Simulation summary

We ran GGA-PBEsol on Sn<sub>5</sub>S<sub>2</sub>Se<sub>3</sub> (R-3m) (same cell size and shape as Ge<sub>5</sub>S<sub>2</sub>Se<sub>3</sub>) and found that its computed band gap is 0.00 eV.

When Ni<sub>2</sub>AgSn (Fm-3m) is calculated with GGA-PBEsol, the density of states within about 0.2 eV of the Fermi energy is 0.591 states/eV per atom and the mean Fermi speed is 5.955 10⁵ m/s.

When gadolinium copper oxide (I4/mmm) (-1.5% axial strain along [001] at fixed cross-section) is calculated with GGA-PBE, the maximum site-projected spin moment is 6.767 μ_B, the E(ε) − E(0) is 2.401 meV/atom and the uniaxial stress (tension positive) is -3.530 GPa.

When Sn<sub>2</sub>CGe (Pmn2<sub>1</sub>) (at p = 2 GPa) is calculated with GGA-PBE, the density of states within about 0.2 eV of the Fermi energy is 0.087 states/eV per atom.

When zinc monoxide (P4<sub>2</sub>/mmc) is calculated with MACE-MPA-0 (machine-learned potential), the ΔH<sub>f</sub> is -1.28 eV/atom. In experiments on ZnO (zincite, P63mc), the formation enthalpy is -348.3 kJ/mol (298 K).

We ran GGA-PBE on magnesium metagermanate (C2/c) and found that its computed E<sub>g</sub>^dir is 3.110 eV. When MgGeO3 (Pbca) is measured, the optical gap is 5.68 eV (polycrystal, 295 K, diffuse reflectance).

When YGa<sub>2</sub>N<sub>3</sub> (C2/c) is calculated with PET-OMat-S (machine-learned potential), the ΔH<sub>f</sub> is -0.55 eV/atom.

When AuReO<sub>4</sub> (I4<sub>1</sub>/a) is calculated with GGA-PBEsol (remark: doubtful: it relaxed to a cell whose proportions differ from the given one's by over 8%), the effective mass of electrons is 0.61 mₑ.

We ran HSE06@PBE on Sn3GeSi2N8 (C2) (+1.6% uniaxial strain along [010]) and found that its computed band gap is 2.09 eV.

When NaH<sub>6</sub>SeO<sub>6</sub>F (R3) (same cell size and shape as NaH<sub>6</sub>TeO<sub>6</sub>F) is calculated with LDA, the computed E<sub>g</sub>^dir is 3.001 eV.

When TaWSe<sub>2</sub>Te<sub>2</sub> (P-6m2) (-3% axial strain along [1-100] at fixed cross-section) is calculated with optB88-vdW, the computed band gap is 0.00 eV.

When barium zinc fluoride (Cmc2<sub>1</sub>) (+0.5% [100] uniaxial strain) is calculated with r²SCAN, the lowest ω<sub>opt</sub>(Γ) (< 0 if imaginary) is 53.58 1/cm, the average high-frequency dielectric constant is 2.409 and the long-wavelength index of refraction (isotropic average) is 1.552. Experiment gives unstrained BaZnF4 (Cmc21) a refractive index of 1.499 (at 1060 nm, least principal value).